Simulation summary

At the DFT (PBEsol) level, B2CTe (I-42d) shows a bulk modulus of 174 GPa.

According to OFR2, L21 VRu2Si (under 7.5 GPa) (remark: not the ground state) has a net magnetic moment of 0.25 μB/atom.

According to r2SCAN+D3(BJ), cubic N2H8AtCl (F-43m) (under 3 GPa) has a static dielectric constant of 7.0.

According to DFT (r2SCAN), Al3InN4 (P-43m) has a density of 4.521 g/cm³, a mean distance to the nearest neighbour of 1.937 Å, a lattice constant a of 4.522 Å, a mean distance from Al to its 4 nearest neighbours of 1.913 Å and a mean distance from In to its 4 nearest neighbours of 2.112 Å.

At the r2SCAN+SOC level, trigonal YTlGeCl6 (P312) shows a volume of 31.7 Å³/atom.

According to LC-ωPBE, trigonal TiGe3C4 (P3m1) (in the unit cell of TiSi3C4) has a calculated smallest direct gap of 6.908 eV.

At the M11 level, rhombohedral lead hafnium oxide (R3m) shows a calculated smallest direct gap of 9.469 eV. In the lab, PbHfO3 (perovskite, Pbam) shows a band gap of 3.4 eV (optical measurement).

At the DFT (r2SCAN) level, 3R-LaCuO2 (uniaxial [11-20] strain of +3%) shows a lowest optical phonon at the zone centre (negative if imaginary) of 111.2 cm⁻¹.